First-principles data

triclinic AlGa₃Se₂S₂Te₂ (No. 1); HSE06; volume per atom: 27.6 Å³ per atom
Sr$_{2}$Sb$_{2}$O$_{2}$Se$_{3}$ (C2/m, No. 12); OFR2; volume per atom: 23.2 Å³ per atom [experiment: Sr2Sb2O2Se3 (P21/c): volume 24.05 Å³/atom (295 K, diffraction)]
AgZnPS$_{2}$O$_{2}$ (C2, No. 5); r2SCAN; volume per atom: 17.9 Å³ per atom
RhAsS (Pca21); PBEsol; volume per atom: 15.9 Å³ per atom
ScNbO4 (Cmmm); MACE-MPA-0 (machine-learned potential); volume per atom: 12.3 Å³ per atom
TaNiGe (Pnma, No. 62); PBEsol; volume per atom: 13.8 Å³ per atom
GeSSe (P2$_{1}$/c, No. 14); HSE06+D3; volume per atom: 27.4 Å³ per atom
NiPt7Al4 (Pm); r2SCAN; volume per atom: 14.2 Å³ per atom
YWN3 (C2/c); r2SCAN; volume per atom: 15.2 Å³ per atom
ordered Y$_{2}$Co$_{2}$In$_{0.5}$Ga$_{0.5}$ (P4/m, No. 83); HSE06 (remark: doubtful: it relaxed to a cell whose proportions differ from the given one's by over 8%); volume per atom: 20.9 Å³ per atom
La$_{4}$Pt$_{4}$MgIn (P4/m, No. 83); PBEsol; volume per atom: 23.9 Å³ per atom
Ag$_{4}$SiCO$_{6}$ (Pm, No. 6); SevenNet-0 (machine-learned potential); volume per atom: 13.2 Å³ per atom